DFT results

## Al₅InAs₆ in P-31m, -3% uniaxial strain along [1-100]
r²SCAN results
frequency of the lowest Γ-point optical mode (negative values denote imaginary frequencies): 52.78 1/cm

## La₃CoSn in Pm-3m
HSE results
bulk modulus B0: 53 GPa

## ordered ZnSe₀.₅Te₀.₅ in R-3m
GGA-PBEsol results
DOS near EF (about ±0.2 eV): 0.325 states/eV per atom

## Ga₅AlN₆ in Cmmm
GGA-PBEsol results
bulk modulus B0: 238 GPa

## BiTeS₂ in C2
PET-OMat-S+D3(BJ) (machine-learned potential) results
mean atomic volume: 28.2 Å3/atom

## ordered NaIn₀.₅Ga₀.₅S₂ in I-4
r2SCAN+D3(BJ) results
enthalpy of formation: -1.17 eV atom⁻¹

## chalcopyrite silver aluminium selenide
DSH results
theoretical electronic band gap: 2.88 eV
experiment: band gap 2.55 eV

## In4SeS3 in Cm, -0.5% biaxial strain in the (100) plane
HSE06+D3(BJ) results
theoretical electronic band gap: 1.59 eV

## CdB2ZrS3O3 in P1
HISS results
bulk modulus B0: 36 GPa

## Sr2CuO3 in Immm, +2% biaxial strain in the (010) plane
HSE results
mean atomic volume: 14.9 Å3/atom
experiment: unstrained Sr2CuO3 (Immm): volume 14.54 Å³/atom (diffraction)

## RbSnInBr₆ in P312
HSE results
mean atomic volume: 40.2 Å3/atom

## NiTeSe in Pmn2₁
MACE-MPA-0 (machine-learned potential) results
frequency of the lowest Γ-point optical mode (negative values denote imaginary frequencies): 60.67 1/cm

## lanthanum tantalate in Cmc2₁, +3% biaxial strain in the (100) plane, other dimensions held
HSE results
remark: without LO-TO splitting
ω_max(Γ): 836 1/cm
experiment: unstrained LaTaO4 (P21/c): highest zone-centre phonon 832 cm⁻¹ (polycrystal, 97.5% dense, infrared reflectivity fit)

## ordered EuCo₂As₀.₅P₁.₅ in Amm2
HSE results
theoretical electronic band gap: 0.00 eV

## In4Al3N7 in R3m
r²SCAN results
remark: doubtful: two programs disagree under PBEsol
enthalpy of formation: -0.62 eV atom⁻¹

## TiPtRu₂ in P4/mmm
LAK results
DOS near EF (about ±0.2 eV): 1.019 states/eV per atom
mean carrier speed at the Fermi energy: 4.143 10⁵ m/s